Task: estimate the GGA-PBE result for Sr2TiN2Br2 [#139] (-1.6% uniaxial deformation along [001]).
Answer: volume per atom 21.3 Å³ per atom

Task: estimate the GGA-PBEsol result for WNbCN [#123] (remark: doubtful).
Answer: average Fermi velocity 6.096 10⁵ m/s

Q: What does GGA-PBEsol give for MnSnO3 [#161] (+1% (0001) biaxial strain) (remark: doubtful: differences from other cells or methods may come from unequal k-meshes, smearings or other settings)?
A: The largest single-site spin moment (m_max) is 3.914 μ_B.

Q: What does LDA give for Pb2ZnSSe2 [#8] (remark: doubtful)?
A: The CBM effective mass is 0.30 m_e.

Q: What does GGA-PBEsol give for TiO2 [#227]?
A: The volume per atom is 24.2 Å³ per atom.
When TiO2 (P42/mnm) is measured, the volume is 10.40 Å³/atom (diffraction).

Q: What does PET-MAD-S 1.6 (machine-learned potential) give for Cd4SSe2Te [#6]?
A: The volume per atom is 29.4 Å³ per atom.

Task: estimate the HSE06@PBE result for PbGeO2 [#129].
Answer: calculated VBM–CBM gap 1.96 eV

Task: estimate the GGA-PBEsol result for In2GeSiO7 [Cm] (-2% biaxial strain in the (001) plane).
Answer: calculated VBM–CBM gap 2.58 eV

Q: What does LDA give for Pt4ZrSe10 [P-3m1]?
A: The calculated VBM–CBM gap is 0.00 eV.

Task: estimate the GGA-PBEsol result for Hf3TiO8 [#38].
Answer: mass per unit volume 9.336 g/cm3, average nearest-neighbor distance 1.998 Å, a-axis length 3.512 Å, lattice constant b 7.018 Å, cell length c 10.27 Å and average nearest-neighbor distance at the 4-coordinate Ti site 1.958 Å

Task: estimate the PBE+D3(BJ) result for Bi4Se3Te3 [#6] (+0.5% (001) biaxial strain).
Answer: distance from Te to its farthest first-shell neighbor 3.323 Å and (001) out-of-plane strain -0.588 %

Q: What does GGA-PBEsol give for stannite-type Cu2MgSnSe4?
A: The mass per unit volume is 5.135 g/cm3, the average nearest-neighbor distance is 2.445 Å, the a-axis length is 5.778 Å, the cell length c is 11.35 Å and the average nearest-neighbor distance at the 4-coordinate Mg site is 2.584 Å.
Measurements on it find a density of 5.188 g/cm³ (tetragonal, polycrystal, directly measured) and a = 5.721, c = 11.435 Å (tetragonal).

Task: estimate the r2SCAN+rVV10 result for MoW3 [#10].
Answer: near-Fermi-level density of states (DOS, window half-width ≈ 0.2 eV) 0.421 states/eV per atom and average Fermi velocity 8.098 10⁵ m/s

Task: estimate the PET-OMat-S (machine-learned potential) result for CsAlO2 [#227].
Answer: K0 87 GPa

Task: estimate the r2SCAN+D3(BJ) result for defect chalcopyrite ZnGa2S4.
Answer: volume per atom 20.5 Å³ per atom

Q: What does PET-MAD-S 1.6 (machine-learned potential) give for LiCuIBr [#160]?
A: The volume per atom is 26.3 Å³ per atom.